DFT results

Q: What does GGA-PBEsol give for Hf substituting for Nb in C14 Laves phase Fe2Nb (8.33% Hf substitution) (remark: doubtful)?
A: The density of states within about 0.4 eV of the Fermi level is 1.297 states/eV per atom, the spin polarisation near the Fermi level is 0.60 %, the net spin moment of the cell is 5.088 μB and the largest spin moment on one atom is 0.880 μB.

Q: What does rVV10 give for a (010) slab of NiPtSi2 (Pmc21, #26) (17.6 Å thick film)?
A: The work function is 4.89 eV.

Task: estimate the GGA-PBEsol result for a neutral O interstitial in Al2Ga2GeO8 (C2/m, #12) (39-site supercell).
Answer: calculated widest gap near the Fermi level 2.758 eV and calculated gap between filled and empty levels 2.758 eV

Task: estimate the GGA-PBEsol result for a (110) slab of CsCl-type CdGd (Pm-3m, #221) (21.0 Å thick film).
Answer: surface energy 1.01 J/m²

Q: What does r²SCAN give for Ti substituting for Hf in ordered Hf0.25Zr0.75N (Pm-3m, #221) (site fraction 1/4)?
A: The density of states within about 0.4 eV of the Fermi level is 0.311 states/eV per atom.

Task: estimate the PET-OMAD-S (machine-learned potential) result for AsIn3P2 (Cmc21, #36).
Answer: volume 26.3 Å³ per atom

Task: estimate the SCAN result for GeSiTi (Fdd2, #43).
Answer: density of states within about 0.4 eV of the Fermi level 0.339 states/eV per atom

Task: estimate the GGA-PBE result for a neutral As antisite on the P site (site 1 of 3) in a sheet of ordered SiAs0.5P0.5 (36-site supercell).
Answer: height between the outermost atoms 4.937 Å, mean outward shift of the defect site's first shell of neighbours 0.025 Å and largest shift of a host atom 0.047 Å

Task: estimate the GGA-PBE result for a neutral Hf antisite on the Zr site (site 1 of 2) in ordered Hf0.25Zr0.75O2 (Amm2, #38) (24-atom host supercell, chemical potentials taken from the elemental phases) (remark: doubtful: it includes the strain energy of another functional's geometry).
Answer: formation energy -0.16 eV

Task: estimate the SCAN result for Mn3Co (Pm-3m) (remark: doubtful).
Answer: density of states within about 0.4 eV of the Fermi level 1.280 states/eV per atom

Task: estimate the HSE06@PBE result for a (001) slab of magnesium acetylide (I4/mmm, #139) (8.4 Å thick film).
Answer: ionization potential 7.69 eV

Task: estimate the PET-OMAD-S (machine-learned potential) result for AuCuSn2 (P-3m1, #164).
Answer: lowest optical phonon at the zone centre (negative if imaginary) 81.46 cm⁻¹

Q: What does GGA-PBE give for an ultrathin sheet of ordered Sc2SeTe1.5S0.5 (remark: doubtful)?
A: The ionization potential is 5.42 eV.

Q: What does GGA-PBEsol give for ordered GaSb0.25P0.75 (P-43m, #215)?
A: The highest zone-centre vibration of the computed cell is 335.3 cm⁻¹ and the energy of mixing from GaSb and GaP in the F-43m structure is 60.43 meV/atom.

Task: estimate the rSCAN result for a slab cut parallel to the (001) plane of Co3Fe (t_film ≈ 8 Å, surface ∥ parent {111}_cubic, outermost Fe → Mn).
Answer: density of states within about 0.2 eV of the Fermi level 0.997 states/eV per atom, spin polarisation near the Fermi level -68.07 % and largest spin moment on one atom 3.475 μB

Q: What does rev-vdW-DF2 give for a neutral Te vacancy (next to 3 Nb) in NbWTe4 (P-6m2) (24-atom cell)?
A: The mean outward shift of the defect site's first shell of neighbours is 0.254 Å and the largest shift of a host atom is 0.434 Å.

Task: estimate the GGA-PBEsol result for Cl substituting for Se (next to 3 Ge) in a sheet of GeSb2Se4 (site fraction 1/16).
Answer: substitution energy -0.49 eV

Task: estimate the GGA-PBE result for a (11-20) slab of ordered KPbP0.5Sb0.5 (P3m1, #156) (4.4 Å thick film).
Answer: ionization potential 3.53 eV

Task: estimate the SevenNet-0+D3(BJ) (machine-learned potential) result for neutral H in an interstitial position in GaIn2N3 (P3m1, #156) (36-atom host supercell, chemical potentials taken from the elemental phases).
Answer: formation energy 0.22 eV

Q: What does r²SCAN+D3(BJ) give for an ultrathin sheet of MgO6Sn5 (Pmm2, #25) (2 layers thick)?
A: The cleavage energy is 0.46 J/m².

Q: What does GGA-PBE give for ordered W0.25Mo0.75S1.5Se0.5 (Pmm2, #25)?
A: The calculated widest gap near the Fermi level is 0.881 eV and the calculated gap between filled and empty levels is 0.881 eV.

Task: estimate the GGA-PBE result for a (001) slab of anti-rutile dititanium nitride (7.5 Å thick film).
Answer: work function 2.89 eV

Task: estimate the r²SCAN+D3(BJ) result for a sheet of γ-GaSe (R3m) (2 layers).
Answer: hole mass (harmonic mean over directions) 2.904 m_e

Task: estimate the PW91 result for a (101) slab of As2Fe2K (I4/mmm, #139) (3.6 Å thick film).
Answer: net magnetic moment 0.87 μB per atom

Task: estimate the GGA-PBEsol result for a (11-20) slab of ordered ZnS0.8Se0.2 (R3m, #160) (3.8 Å thick film).
Answer: mean distance to the nearest neighbour 2.252 Å, distance between the film's outermost nuclei 2.595 Å and shortest distance between two atoms 2.236 Å

Q: What does GGA-PBEsol give for Mg2SSe (R-3m)?
A: The lattice constant a is 3.758 Å, the lattice constant c is 36.82 Å, the density is 3.533 g/cm³, the mean distance to the nearest neighbour is 2.648 Å and the shortest distance between two atoms is 2.622 Å.

Q: What does MS2 give for an ultrathin sheet of Al4O2SeTe (remark: doubtful)?
A: The ionization potential is 4.13 eV.

Task: estimate the HSE03 result for a neutral vacancy on the Mo sublattice in ordered Mo0.5W0.5Se2 (P-6m2, #187) (24-site supercell) (remark: doubtful: the step to a band edge, which was taken from another method's bands, may not hold here).
Answer: calculated widest gap near the Fermi level 0.413 eV and calculated gap between filled and empty levels 0.000 eV
In the lab, Mo0.5W0.5Se2 (monolayer, P63/mmc) shows an optical gap of 1.65 eV (monolayer, 12 K, photoluminescence).

Q: What does optB88-vdW give for the (11-20) surface of wurtzite GaP (P63mc) (11.5 Å film) (remark: doubtful: it includes the strain energy of another functional's geometry)?
A: The surface energy is 0.85 J/m².
When GaP (F-43m) is measured, the surface energy is 1.5 J/m² (single crystal, (110) face, indentation bend fracture).

Q: What does GGA-PBE give for ordered Sc0.4In0.4Al0.2N (Imm2, #44)?
A: The lattice constant a is 3.192 Å, the lattice constant b is 4.556 Å, the lattice constant c is 15.95 Å, the density is 5.964 g/cm³, the mean distance to the nearest neighbour is 2.206 Å and the shortest distance between two atoms is 2.131 Å.

Q: What does r²SCAN give for ordered Mg0.5Cd0.5Al0.5In1.5S4 (R3m, #160)?
A: The volume is 21.9 Å³ per atom.

Task: estimate the GGA-PBEsol result for AsCdK4P (R3m, #160).
Answer: hole mass (harmonic mean over directions) 2.015 m_e, shear modulus (Hill average) 8.23 GPa, Young's modulus (Hill average) 21.19 GPa, highest zone-centre vibration of the computed cell 334.0 cm⁻¹, energy of mixing from K4CdP2 and K4CdAs2 in the R-3m structure 0.934 meV/atom and Poisson's ratio (Hill average) 0.288